MgHgW2O8 (space group P2); DFT-PBEsol; mean atomic volume 12.0 Å³ per atom
bismuth ferrite (space group C2/m); DFT (r2SCAN) (remark: not the ground state); maximum site-projected spin moment 3.939 μB [experiment: BiFeO3 (rhombohedrally distorted perovskite, R3c): ordered moment = 4.11 μB (single crystal, for Fe)]
MoZrSe4 (space group P-6m2), +1% biaxial strain in the (0001) plane; rev-vdW-DF2; calculated energy band gap 0.00 eV
CaPbSn₂O₆ (space group P4/mmm); MS2; electron effective mass 0.27 m_0
Ge₅HfN₈ (space group Pm); r²SCAN0; calculated energy band gap 3.90 eV
InGaO₃ (space group R3̄); CHGNet 0.3.0 (machine-learned potential); mean atomic volume 11.6 Å³ per atom [experiment: InGaO3 (P63/mmc): volume = 11.42 Å³/atom (diffraction)]
CaTiFe₄ (space group F4̄3m), fixed CaZrFe₄ cell; DFT-PBEsol (remark: doubtful); ⟨dNN⟩ 2.612 Å; average Ti-site bond length (16 nearest neighbors) 2.935 Å
PdHg₇ (space group Pmm2), fixed PdAg₇ cell; PW91; calculated energy band gap 0.00 eV
zinc blende niobium nitride; PW91; ΔEf -0.79 eV atom⁻¹ [experiment: NbN (phase not stated): formation enthalpy = -59 kcal/mol, or -1.28 eV/atom (298 K)]
TaNbO₅ (space group Pm), (001)-plane biaxial strain: +0.8%; DFT-PBEsol (remark: doubtful); electron effective mass 0.45 m_0
AgSe₃ (space group P4/mmm); PBE+D3(BJ) (remark: without LO-TO splitting); top zone-centre optical mode 212 cm-1
TiNbCo₄ (space group Pmma), (010)-plane biaxial strain: +2.4%; PET-OMat-S (machine-learned potential); mean atomic volume 12.8 Å³ per atom
In₂AsP (space group P3m1), (0001)-plane biaxial strain: +1%; GFN1-xTB (tight binding); mean atomic volume 27.6 Å³ per atom
η2-AlCu; DFT-PBEsol; mean atomic volume 13.7 Å³ per atom [experiment: volume = 14.03 Å³/atom (diffraction)]
SrCaHf₂O₆ (space group Fm3̄m), fixed SrCaTi₂O₆ cell; HSE03; calculated smallest direct gap 5.286 eV
Cr₃Au₃C (space group Fd3̄m); DFT-PBE; mean atomic volume 14.6 Å³ per atom
Re₃Mn₃Pt₂ (space group Amm2); DFT-PBEsol (remark: doubtful); near-Fermi-level density of states (DOS, window half-width ≈ 0.2 eV) 0.465 states/eV per atom
FePtPd₂ (space group F4̄3m), fixed FePtNi₂ cell; DFT-PBEsol; ⟨dNN⟩ 2.479 Å; average Pd-site bond length (8 nearest neighbors) 2.479 Å
K2TaNbO6 (space group Fm-3m), at 7.5 GPa; HSE06@PBE; calculated energy band gap 3.78 eV [experiment: KTa0.5Nb0.5O3 (alloy) at ambient pressure: band gap = 3.6 eV]
ZrCo₆Ge₆ (space group P6/mmm), +1.6% biaxial (112̄0) strain at constant perpendicular cell length; PBE+SOC; near-Fermi-level density of states (DOS, window half-width ≈ 0.4 eV) 0.730 states/eV per atom
HfPtTe4 (space group P2/m); r²SCAN+rVV10; near-Fermi-level density of states (DOS, window half-width ≈ 0.2 eV) 0.267 states/eV per atom
ZnPbSe2 (space group P4mm); DFT (r2SCAN); mean atomic volume 26.6 Å³ per atom
V2CO (space group R-3m), +2% biaxial strain in the (0001) plane; DFT (r2SCAN); density of states at the Fermi energy 0.500 states/eV per atom; mean Fermi velocity ⟨vF⟩ 3.942 10⁵ m/s
Si2CGe (space group P3m1), +1% biaxial strain in the (0001) plane; PET-OMAD-S (machine-learned potential); E(ε) − E(0) 1.599 meV/atom; avg. in-plane stress (+ = tension) 1.701 GPa